First-principles data

PbCaN in P4/nmm | r2SCAN+rVV10 | total magnetic moment per atom 0.0 Bohr magnetons per atom
AgIn3As2Se2 in P-4m2 | r2SCAN+rVV10 | formation energy from the elements -0.4 eV atom⁻¹
VAl3O6 (001) surface in P2_1/m, another termination | r2SCAN+U | surface formation energy 0.9 J m⁻²
BN in P6_3/mmc | HSE06 | formation energy from the elements -1.3 eV atom⁻¹ [experiment: BN (phase not stated): formation enthalpy -254 kJ/mol (298 K)]
AcPS in Pnma | HSE06 | computed bandgap 0.9 eV
Ca4SiS2 in Cmcm | r2SCAN | bulk modulus 46 GPa
MgLiPO4 (21-31) surface in R3 | r2SCAN | surface formation energy 0.9 J m⁻²
Ti2CN in R-3m, (10-14) surface | r2SCAN | surface formation energy 1.6 J m⁻²
SiTe2 in R3, (3-1-21) surface | r2SCAN+rVV10 (remark: perhaps lowered by a distortion) | surface formation energy 0.5 J m⁻²
LiSbTe2 in P-3m1 | r2SCAN+rVV10 | cell volume per atom 28 Å3/atom
Cd4PdMg5Si10P20 in I-4 | r2SCAN | bulk modulus 77 GPa
InZrB in R-3m | r2SCAN | cell volume per atom 17 Å3/atom
BeS in R3m | r2SCAN | bulk modulus 87 GPa [experiment: BeS (F-43m): bulk modulus 105 GPa]
TiHf5O12 in P1 | HSE06 | computed minimum direct band gap 5.42 eV
Sr2Pd14C in P3m1, no spin | r2SCAN | computed bandgap 0.0 eV
Cu3LaAs2 in C2/m | r2SCAN | computed bandgap 0.0 eV
Ta18N29 in Amm2 | r2SCAN | total magnetic moment per atom 0.0 Bohr magnetons per atom
Ru4HgPb3O14 in R-3m | PBEsol | rigidity modulus 82 GPa | Young's modulus (Y) 212 GPa
BeCu3Mg2 in P6_3/mmc | PBEsol | total magnetic moment per atom 0.0 Bohr magnetons per atom
GeSi2O6 in Pnma | r2SCAN | computed bandgap 4.7 eV
MoLi48O22N in Pm | r2SCAN | formation energy from the elements -1.6 eV atom⁻¹
MgB2C2 in Pmc21, (100) surface | r2SCAN | E_vac − EF 3.0 eV
CaNiGe2O6 in C2/c | r2SCAN+U | total magnetic moment per atom 0.0 Bohr magnetons per atom
Bi7Y8CaTe24 (0001) surface in R3m | RPBE | adsorption energy of CO calculated with the RPBE functional -0.01 eV
Mo36N19 in C2/m | r2SCAN | formation energy from the elements -0.4 eV atom⁻¹
Sc6HfSe8 in Fm-3m | r2SCAN | total magnetic moment per atom 0.0 Bohr magnetons per atom
ThZr2O6 in C2/m | HSE06 | ion-clamped dielectric constant 3.92 | lowest zone-center optical phonon frequency 101 cm^-1 | maximum phonon frequency ω_max at Γ (with NAC) 750 cm^-1
NiMg in Cmcm | r2SCAN | formation energy from the elements 0.1 eV atom⁻¹
Al2Zn5CdHgNi8 in I4mm | r2SCAN | weighted surface energy of the Wulff shape 1.12 J m⁻² | Wulff area ratio A_{hkl}/A_total for the dominant form 48 % | flatness of the Wulff construction 2.1 | elongation of the Wulff polyhedron 1 | degree of sphericity of the equilibrium crystal habit 0.81 | 5 nm particle formation energy -0.154 eV atom⁻¹
TiInTe2 in R-3m | r2SCAN+rVV10 | rigidity modulus 26 GPa | Young's modulus (Y) 66 GPa
Mo2NbKSe6 in P-62m | HSE06 | computed minimum direct band gap 1.36 eV | bandgap calculated with spin–orbit coupling (SOC) 1.25 eV
ZrGe2 in Cmcm | r2SCAN | density 7.17 g/cm³ | ΔE vs. competing phases -43 meV atom⁻¹ | cohesive energy 5.11 eV atom⁻¹ | DOS at the Fermi level 0.26 per eV per atom